Calculated properties

Calculations on orthorhombic Al2Cu3Ni3 in Pmm2 (with the lattice vectors of Ni3Cu3Sn2) with DFT-LDA yield a DOS within ~0.2 eV of EF of 0.546 states/eV per atom.
With DFT-LDA, we obtain for PbSnO2 in P4mm a harmonic average of the effective mass of holes over crystal directions of 1.979 m₀.
With DFT (PBE), we obtain for orthorhombic Fe2Pd3Pt3 in Cmmm (at 20 GPa) a DOS within ~0.2 eV of EF of 0.997 states/eV per atom, a DOS spin polarization near EF of -38.62 % and a maximum local spin moment of 3.102 μB.
Experiment gives unstrained Si2Ti (Fddd) a volume of 14.14 Å³/atom (diffraction). With PET-MAD-S 1.6 (machine-learned potential), we obtain for C49 Si2Ti ((010) in-plane biaxial strain of +1%) an average volume per atom of 14.3 A^3/atom.
Calculations on monoclinic ordered CdS0.25Se0.25Te0.5 in Pm with HSE06 hybrid DFT yield a theoretical band-gap energy of 0.69 eV.
Calculations on rhombohedral Al3LuO6 in R3 with DFT (PBE) (remark: doubtful) yield a harmonic average of the effective mass of holes over crystal directions of 2.296 m₀.
Calculations on orthorhombic CCo in Pnma (with the lattice vectors of CoB) with r2SCAN meta-GGA yield a net spin moment of 0.07 μB per atom.
Calculations on orthorhombic AsCuH2O4 in Pna2_1 (-1% strain applied along the [010] axis) with PET-OMAD-S (machine-learned potential) yield an E_strained − E_unstrained of 0.138 meV/atom and a σ_uniaxial (tensile > 0) of -0.351 GPa.
Calculations on trigonal ordered Ga0.5Al0.5N in P3m1 ((0001) in-plane biaxial strain of -1%) with PET-MAD-S 1.6 (machine-learned potential) yield an E_strained − E_unstrained of 3.023 meV/atom and an avg. in-plane stress (+ = tension) of -4.522 GPa.
With DFT (PBEsol), we obtain for BaAl2ZrO6 in R32 an average volume per atom of 10.8 A^3/atom.
With DFT (PBE), we obtain for a sheet of MoS2 (both in-plane lattice constants changed by +0.5%) an E_vac − E_CBM of 4.33 eV.
Calculations on Re2AgGa in P4/mmm (at 2 GPa) with r2SCAN meta-GGA yield a DOS within ~0.2 eV of EF of 0.835 states/eV per atom and an average Fermi velocity of 4.575 10⁵ m/s.